Benchmark for K2CaV2O7 (P-1)

Volume: calculated: DFT (r2SCAN) 16.04 Å³/atom | expt.: 16.20 Å³/atom (298 K, diffraction)